First-principles data

According to PBE+D3(BJ), Ta_{Ti} in trigonal S4SnTi [P-3m1] (sublattice concentration 1/4) has an a-axis length of 3.521 Å, a c of 11.41 Å, a ⟨d⟩ from the doped site to its 6 NNs of 2.472 Å and a change in cell volume per atom of -0.059 %.
According to PBEsol, NZP-type CaO24P6Ti4 has an a-axis length of 8.467 Å and a c of 21.92 Å. In experiments on it, a = 8.375, c = 22.061 Å (NaSiCON type).
According to PBE, MgHgS2 [P-4m2] has an a-axis length of 4.156 Å and a c of 5.759 Å.
According to r²SCAN, Ga4As3Sb [R3m] has an a-axis length of 4.095 Å and a c of 40.11 Å.
At the PBEsol level, Si_{Ge} in monoclinic GeSn [C2/m] (biaxial ε_∥ = +4.5% on (010), 10% Si) shows an a-axis length of 6.406 Å, a b-axis lattice constant of 5.104 Å, a c of 6.282 Å, a ⟨d⟩ from the doped site to its 8 NNs of 2.900 Å and a change in cell volume per atom of -1.388 %.
According to r²SCAN, In3P2Sb [Imm2] has an a-axis length of 4.324 Å, a b-axis lattice constant of 12.98 Å, a c of 6.112 Å, a volumetric mass density of 5.114 g/cc, a mean nearest-neighbour (NN) spacing of 2.600 Å and a minimum atomic pair distance r_min of 2.562 Å.
According to PBE, Cd substituting for Pd in PdNi [R-3m] (25% Cd) has an a-axis length of 2.738 Å, a c of 25.64 Å, a ⟨d⟩ from the doped site to its 12 NNs of 2.789 Å and a change in cell volume per atom of 3.889 %.
According to PBE, orthorhombic MoSi4W [Pmmn] has an a-axis length of 3.224 Å, a b-axis lattice constant of 7.868 Å and a c of 6.451 Å.
According to r²SCAN, triclinic C8Hf2Nb3Ta3 [P1] has an a-axis length of 3.191 Å, a b-axis lattice constant of 5.522 Å and a c of 10.58 Å.
At the rev-vdW-DF2 level, Ti_{Mn} in monoclinic manganese thiophosphate (MnPS3) [C2/m] (sublattice concentration 1/6) shows an a-axis length of 5.980 Å, a b-axis lattice constant of 10.37 Å, a c of 6.674 Å, a ⟨d⟩ from the doped site to its 6 NNs of 2.524 Å and a change in cell volume per atom of -0.796 %.
According to PBEsol, K2NiF4-type F4MgRb2 has an a-axis length of 4.054 Å and a c of 13.73 Å. In experiments on it, a = 4.055, c = 13.79 Å (K2NiF4 type).
According to PBEsol, Ag substituting for Zn (next to 3 S and 1 Te) in Zn6S4TeSe [R3] (1 in 12) has an a-axis length of 6.802 Å, a c of 19.10 Å, a ⟨d⟩ from the doped site to its 4 NNs of 2.532 Å and a change in cell volume per atom of 0.797 %.
At the PBE+D3(BJ) level, WMoSSe3 [Pmn21] shows an a-axis length of 3.247 Å, a b-axis lattice constant of 12.64 Å, a c of 5.618 Å, a volumetric mass density of 7.905 g/cc, a mean nearest-neighbour (NN) spacing of 2.489 Å and a mean Se–neighbor distance (3 nearest neighbors) of 2.531 Å.
At the PBEsol level, trigonal AlGaP2 [P3m1] shows an a-axis length of 3.846 Å, a c of 6.333 Å, a volumetric mass density of 3.247 g/cc, a mean nearest-neighbour (NN) spacing of 2.359 Å and a mean P–neighbor distance (4 nearest neighbors) of 2.362 Å.
At the r²SCAN level, B_{N} (site 2 of 2) in tetragonal CHf4N3 [I4/mmm] (6.67% B-doped) shows an a-axis length of 4.556 Å, a c of 9.127 Å, a ⟨d⟩ from the doped site to its 6 NNs of 2.283 Å and a change in cell volume per atom of 0.989 %.
At the PBE level, monoclinic GeO6Si2 [C2] shows an a-axis length of 8.802 Å, a b-axis lattice constant of 5.000 Å, a c of 5.586 Å, a volumetric mass density of 3.037 g/cc, a mean nearest-neighbour (NN) spacing of 1.656 Å and a mean Ge–neighbor distance (4 nearest neighbors) of 1.768 Å.
At the PBEsol level, B_{Si} (site 1 of 5) in rhombohedral Ge3Si5 [R3m] (sublattice concentration 1/20) shows an a-axis length of 3.863 Å, a c of 38.06 Å, a ⟨d⟩ from the doped site to its 4 NNs of 2.100 Å and a change in cell volume per atom of -2.859 %.
At the PBE level, Fe substituting for Ir in IrO2 [P42/mnm] (1 in 8) shows an a-axis length of 4.514 Å, a c of 3.147 Å, a ⟨d⟩ from the doped site to its 6 NNs of 1.932 Å and a change in cell volume per atom of -2.121 %.
According to rVV10, orthorhombic MoO6W [Pmc21] has an a-axis length of 3.746 Å, a b-axis lattice constant of 3.875 Å, a c of 14.19 Å, a volumetric mass density of 6.060 g/cc, a mean nearest-neighbour (NN) spacing of 1.791 Å and a mean layer spacing of 7.094 Å.
At the r²SCAN level, Mg_{Si} (site 6 of 8) in monoclinic GeSi4 [Cm] (sublattice concentration 1/24) shows an a-axis length of 12.95 Å, a b-axis lattice constant of 3.882 Å, a c of 9.588 Å, a ⟨d⟩ from the doped site to its 4 NNs of 2.569 Å and a change in cell volume per atom of 1.836 %.
According to PBEsol, Cu3Zn [Pmmm] has an a-axis length of 2.582 Å, a b-axis lattice constant of 3.593 Å, a c of 5.105 Å, a volumetric mass density of 8.977 g/cc, a mean nearest-neighbour (NN) spacing of 2.528 Å and a minimum atomic pair distance r_min of 2.508 Å.
At the PBE level, GaAlSe3 [R3c] shows an a-axis length of 6.519 Å, a c of 17.63 Å, a volumetric mass density of 5.123 g/cc, a mean nearest-neighbour (NN) spacing of 2.555 Å and a mean Al–neighbor distance (6 nearest neighbors) of 2.585 Å.
At the r²SCAN level, Ti_{Nb} in cubic IrNbTa2 [Fm-3m] (sublattice concentration 1/8) shows an a-axis length of 6.432 Å, a ⟨d⟩ from the doped site to its 8 NNs of 2.785 Å and a change in cell volume per atom of -0.341 %.
According to rev-vdW-DF2, Hf_{Sb} in rhombohedral BiSbSeTe2 [R3m] (sublattice concentration 1/7) has an a-axis length of 4.293 Å, a c of 30.12 Å, a ⟨d⟩ from the doped site to its 6 NNs of 2.817 Å and a change in cell volume per atom of 0.103 %.
According to PBE, orthorhombic AsCs2PZr [Immm] has an a-axis length of 5.174 Å, a b-axis lattice constant of 5.330 Å, a c of 15.01 Å, a volumetric mass density of 3.715 g/cc, a mean nearest-neighbour (NN) spacing of 2.982 Å and a minimum atomic pair distance r_min of 2.587 Å.
At the PBEsol level, DyVO4 [I41/amd] shows an a-axis length of 7.125 Å, a c of 6.243 Å, a volumetric mass density of 5.814 g/cc, a mean nearest-neighbour (NN) spacing of 1.808 Å and a mean Dy–neighbor distance (8 nearest neighbors) of 2.356 Å. Experimentally, it has a = 7.12, c = 6.29 Å (powder XRD).
According to r²SCAN, cubic Hf3N4Nb [Pm-3m] has an a-axis length of 4.488 Å.
At the PBEsol level, Sb substituting for Te (site 1 of 4) in HgZn3S2Te2 [P3m1] (1 in 12) shows an a-axis length of 4.116 Å, a c of 27.26 Å, a ⟨d⟩ from the doped site to its 4 NNs of 2.572 Å and a change in cell volume per atom of -0.345 %.
At the PBEsol level, HfO2 [P42/nmc] shows an a-axis length of 3.552 Å and a c of 5.129 Å.
According to PBEsol, a (100) film of MgZn2Te3 (about 11 Å thick ({110} on the underlying cubic axes)) has an a-axis length of 6.216 Å, a b-axis lattice constant of 13.14 Å, a mean nearest-neighbour (NN) spacing of 2.624 Å and a height difference Δz between the highest and lowest atoms of 9.271 Å.
According to PBE, Hg_{Cd} in cubic CdF8Sr3 [Pm-3m] (sublattice concentration 1/4) has an a-axis length of 5.777 Å, a ⟨d⟩ from the doped site to its 8 NNs of 2.488 Å and a change in cell volume per atom of 0.592 %.
According to PBEsol, Ni_{Co} in tetragonal Co2HfSi2 [I4/mmm] (sublattice concentration 1/10) has an a-axis length of 3.687 Å, a c of 9.550 Å, a ⟨d⟩ from the doped site to its 4 NNs of 2.236 Å and a change in cell volume per atom of 0.179 %.